Calculated properties

[r2SCAN] CuIrNb₂O₈ [Imm2]: net moment = 0.2 μB/atom
[r2SCAN] Mn8Co3Ni5 [Pm-3m]: energy of formation = -0.3 eV/atom
[PBE] SiO₂ [I-43m]: volume = 19 Å³/atom; vs experimental value: SiO2 (P3121): volume 12.58 Å³/atom (diffraction)
[HSE06] cubic antifluorite K₂IrCl₆: calculated least direct gap = 1.38 eV